Within AMSET (r2SCAN's bands fitted to HSE06's, with spin-orbit coupling), cubic BaSnO3 (Pm-3m) is found to have a mobility of electrons at 300 K by AMSET of 185 cm²/(V s), a peak power factor with electrons at 300 K by AMSET of 2.9 μW/(cm K²), a Seebeck coefficient with 10¹⁹ electrons per cm³ at 300 K by AMSET of -95 μV/K, a peak figure of merit with electrons at 300 K for an assumed lattice of 0.08, a mobility of electrons at 300 K by AMSET along the second-best axis of 185 cm²/(V s) and a rate at which polar phonons scatter electrons in the pure crystal at 300 K of 44.5 per ps. As measured, it has an electron mobility of 150 cm²/(V s) (n-type).
Within r2SCAN+U+rVV10, KCuCl4 (I4/mcm) is found to have a density of 2.58 g/cm³ and an energy above competing phases of 112 meV/atom.
Sc6AlB10S2 (P-6m2) was studied in DFT (r2SCAN), where its net moment equals 0.00 μB per atom.
BaZrTe3 (Pnma) (wavelength: 248) was studied in HSE06 with independent particles, where its absorption coefficient at 248 nm on HSE06's bands equals 82.24 per μm and its electronic permittivity by independent particles on HSE06's bands equals 12.20.
antipovite (Cu5O2(PO4)2) was studied in r2SCAN+U, where its largest atomic moment equals 0.72 μB, its magnetisation equals 0.00 T and its lead of parallel spins over the best other order equals -16 meV per magnetic atom.
ScAuSn (F-43m) (temperature: 300) was studied in Boltzmann equation in PET-MAD, on a structure that the potential relaxed and DFT didn't, where its mean lattice thermal conductivity at 300 K by the Boltzmann equation in a learned potential equals 11.71 W/(m K), its lattice thermal conductivity in its best direction at 300 K by the Boltzmann equation in a learned potential equals 11.71 W/(m K), its lattice thermal conductivity in its worst direction at 300 K by the Boltzmann equation in a learned potential equals 11.71 W/(m K), its ratio of the best direction's lattice thermal conductivity to the worst's at 300 K by the Boltzmann equation in a learned potential equals 1.00, its mean lattice thermal conductivity with one isotope of each element at 300 K by the Boltzmann equation in a learned potential equals 11.81 W/(m K) and its mean width of the phonons, as a share of their frequency, at 300 K by the Boltzmann equation in a learned potential equals 0.68 %. In experiments on it, the thermal conductivity is 11 W/(m K) (polycrystal, 295 K, less the electrons' part, flash diffusivity with Dulong-Petit heat capacity).
NbP2(010) (Cmc2_1) was studied in DFT (r2SCAN), where its work function equals 5.39 eV.
Within r2SCAN+U+rVV10, SrNiO3 (R32) is found to have an energy of formation of -1.82 eV per atom.
Within DFT (r2SCAN), Al4Ge3O12 (C2/m) is found to have a shear modulus of 115 GPa and a Young's modulus of 292 GPa.
Within r2SCAN+U, Cu5V2O8 (P2_1/c) is found to have a volume of 12.7 Å³ per atom.
Within hybrid DFT (HSE06), MgAl2WN4 (P63/mmc) is found to have a theoretical band gap of 1.52 eV.
Mg3W2Mo3N10 (R3m) was studied in DFT (r2SCAN), where its density equals 8.35 g/cm³, its energy above competing phases equals 23 meV/atom and its cohesive energy equals 5.62 eV/atom.
Within DFT (r2SCAN), Ra2SiSb4 (I-42d) (temperature: 300) is found to have a lattice thermal conductivity along c at 300 K by the Boltzmann equation in r2SCAN of 0.49 W/(m K).
Within DFT (r2SCAN), V2TcC (R-3m) is found to have a net moment of 0.00 μB per atom.
Within DFT (r2SCAN), HfTiTaNbCN3 (Pmmm) is found to have a bulk modulus of 306 GPa.
Within DFT (r2SCAN), MgGa12O19 (R-3) is found to have a bulk modulus of 187 GPa.
ZrTiN2 (I41/amd) was studied in DFT (r2SCAN), where its shear modulus equals 169 GPa and its Young's modulus equals 420 GPa.
Within Meep, on r2SCAN+U with the gap of HSE06, double perovskite Bi2NiMnO6 (P2_1/c) is found to have a wire-grid extinction ratio at 365 nm of 9.4 dB and a wire-grid transmittance at 365 nm of 82 %.
Within DFT (r2SCAN), Na2Pt2Ge (Immm) is found to have a density of 8.36 g/cm³, an energy above competing phases of 50 meV/atom, a cohesive energy of 3.93 eV/atom and a states at Fermi level of 0.38 per eV per atom.
MgGe2F6 (Pmn2_1) was studied in r2SCAN+rVV10, where its volume equals 14.1 Å³ per atom.
Within derived from displacements and Berry phases for the dielectric response (r2SCAN+U), NiTa2O6 (Pbcn) is found to have a mean frequency of the polar vibrations of 118 cm⁻¹.
CuPd3O4 (Pmna) was studied in Meep, on r2SCAN+U with the gap of HSE06, where its wire-grid extinction ratio at 365 nm equals 18.6 dB and its wire-grid transmittance at 365 nm equals 71 %.
Sc2ZrO5 (Cmcm) was studied in r2SCAN, from the elastic constants, where its longitudinal sound speed of a polycrystal equals 7.97 km/s, its shear sound speed of a polycrystal equals 4.06 km/s and its Debye temperature from the elastic constants equals 565 K.
Within hybrid DFT (HSE06), Sr4SnO6 (R-3c) is found to have a volume of 15.4 Å³ per atom.
Cs4Ta2S11 (Pca2_1) was studied in r2SCAN+rVV10, where its net moment equals 0.00 μB per atom.
Within DFT (r2SCAN), Sr2Pt7AlAs3(101) (I-4m2) is found to have a surface energy of 1.09 J/m².
Zn3Mn5O8 (P-4) was studied in r2SCAN+U, where its density equals 4.89 g/cm³ and its energy above competing phases equals 16 meV/atom.
Within DFT (PBEsol), Cs2Rb2Se (P-42m) is found to have an energy of formation of -0.56 eV per atom.
(SOF3)(BF4) (R3m) was studied in hybrid DFT (HSE06), where its theoretical least direct gap equals 7.35 eV.
Ru3Rh (R-3m) was studied in DFT (r2SCAN), where its bulk modulus equals 321 GPa.
In2Al3BiSb4 (R3m) was studied in HSE06+D3, where its theoretical least direct gap equals 1.07 eV, its density equals 5.45 g/cm³ and its energy above competing phases equals 41 meV/atom.
LaYGa2O6 (Pmn21) was studied in DFT (r2SCAN), where its theoretical least direct gap equals 4.62 eV.